First-principles data

When beta-tin (-1.5% [110] uniaxial strain) is calculated with r2SCAN, the electronic density of states near the Fermi level (within about 0.2 eV) is 0.439 states/eV per atom, the mean carrier speed at the Fermi energy is 13.23 10⁵ m/s, the intraband plasma frequency ω_p (isotropic average) is 8.951 eV, the direction-averaged ρλ is 8.820 10⁻¹⁶ Ω m², the E_strained − E_unstrained is 1.373 meV/atom and the uniaxial stress (tension positive) is -1.187 GPa.

We ran LDA on Mg2SrPAs (P3m1, no. 156) and found that its formation energy is -1.01 eV atom⁻¹.

We ran PBEsol on Cd4SeS2Te (Cm) and found that its formation energy is -0.53 eV atom⁻¹.

We ran LDA on ScK2Cl5 (P4/mmm, no. 123) (remark: doubtful: it includes the strain energy of another functional's geometry) and found that its formation energy is -2.21 eV atom⁻¹.

When rock-salt CsBr (Fm-3m) is calculated with PBEsol, the computed band gap E_g is 4.32 eV. In the lab, CsBr (CsCl type, Pm-3m) shows a band gap of 7.3 eV (mostly low-temperature values).

When V4SiTe8 (F-43m, no. 216) is calculated with PBEsol (remark: without LO-TO splitting), the maximum zone-center phonon frequency (no LO-TO splitting) is 324 1/cm.

We ran r2SCAN on ordered TiS0.5Se1.5 (P-1, no. 2) (remark: doubtful: it includes the strain energy of another functional's geometry) and found that its formation energy is -1.35 eV atom⁻¹.

We ran PBEsol on Cd5SSe3Te (R3m, no. 160) (external pressure of 4 GPa) and found that its atomic volume is 26.7 Å³ per atom.

When InLuOSe2 (P4/nmm, no. 129) is calculated with r2SCAN (remark: doubtful), the directionally averaged hole effective mass (harmonic mean) is 0.811 mₑ.

When Zn2Pb3Te5 (I-4m2, no. 119) is calculated with r2SCAN, the average electron effective mass is 1.17 mₑ.

When AuRu2Ti3 (P4/mmm, no. 123) is calculated with PBEsol, the electronic density of states near the Fermi level (within about 0.2 eV) is 0.805 states/eV per atom, the isotropic shear modulus μ (Hill approximation) is 69.34 GPa, the Hill-averaged Young's modulus is 186.2 GPa, the second-order elastic constant C11 is 330.9 GPa, the second-order elastic constant C12 is 112.8 GPa and the second-order elastic constant C13 is 169.2 GPa.

We ran BEEF-vdW on Ta2La4Na2S11O (P1, no. 1) (remark: doubtful: it includes the strain energy of another functional's geometry) and found that its energy of mixing ΔE_mix (reference states: NaLa2TaO6 and NaLa2TaS6, both in space group P21/c) is 14.14 meV/atom.

We ran HISS on Pb3GeSe4 (P4/mmm, no. 123) and found that its computed band gap E_g is 0.64 eV.

When VAg2BaS4 (I222, no. 23) is calculated with PBEsol, the electronic density of states near the Fermi level (within about 0.2 eV) is 0.438 states/eV per atom, the spin polarisation in the vicinity of the Fermi level is 97.69 % and the largest single-site spin moment (m_max) is 0.907 μB.

When Hf2ZrSiO8 (I-4) is calculated with r2SCAN, the theoretical density is 7.878 g/cc, the mean nearest-neighbour distance is 1.880 Å, the lattice parameter a is 4.945 Å, the length of lattice vector c is 10.42 Å, the mean bond length at the Zr site for 4-fold coordination is 2.031 Å and the mean bond length at the Hf site for 4-fold coordination is 2.077 Å.

When GeZr4S3Se7 (P3m1, no. 156) is calculated with vdW-DF2, the atomic volume is 27.1 Å³ per atom.

When bismuth oxyfluoride (R-3m, no. 166) (lattice fixed to that of ErOF) is calculated with r2SCAN, the computed band gap E_g is 3.16 eV. When unstrained BiOF (matlockite (PbFCl) type, P4/nmm) is measured, the band gap is 3.6 eV.

We ran HSE06 on WSTe (Cm, no. 8) and found that its computed band gap E_g is 0.77 eV.

We ran HSE06+BSE on alpha-silicon nitride ((11-20)-plane biaxial strain: +4.5%) and found that its index of refraction n at a wavelength of 589 nm accounting for electron-hole attraction is 2.136. Experiment gives unstrained Si3N4 (α, P31c) a refractive index of 2.1 (single crystal).

We ran r2SCAN+D3(BJ) on P (P2/m) (remark: without LO-TO splitting) and found that its maximum zone-center phonon frequency (no LO-TO splitting) is 477 1/cm. When P (orthorhombic A17 black phosphorus, Cmce) is measured, the highest zone-centre phonon is 467 cm⁻¹ (Raman).

When ordered ScTe0.5S0.5 (R3m, no. 160) ((11-20)-plane biaxial strain: -2%) is calculated with r2SCAN (remark: without LO-TO splitting), the maximum zone-center phonon frequency (no LO-TO splitting) is 358 1/cm.

We ran PBEsol on PbCo2LaSi (I4mm, no. 107) and found that its electronic density of states near the Fermi level (within about 0.2 eV) is 0.739 states/eV per atom, its isotropic shear modulus μ (Hill approximation) is 52.07 GPa, its Hill-averaged Young's modulus is 133.7 GPa, its second-order elastic constant C11 is 175.1 GPa, its second-order elastic constant C12 is 76.87 GPa and its second-order elastic constant C13 is 82.67 GPa.

When GaCaBa2O (P4/mmm, no. 123) is calculated with AM05 (remark: doubtful: the cell and its end members may not have kept one structure), the energy of mixing ΔE_mix (reference states: Ca3GaO and Ba3GaO, both in space group Pm-3m) is 13.85 meV/atom.

We ran PBEsol on RhPdYGe2 (I-4m2, no. 119) and found that its resistivity–mean free path product in the basal plane is 21.42 10⁻¹⁶ Ω m², its (ρλ)_c is 11.12 10⁻¹⁶ Ω m², its Poisson's ratio ν_H in the Hill approximation is 0.341, its longitudinal wave velocity of the polycrystalline aggregate is 4.856 km/s, its polycrystalline shear wave velocity is 2.386 km/s and its Debye temperature (elastic) is 308.2 K.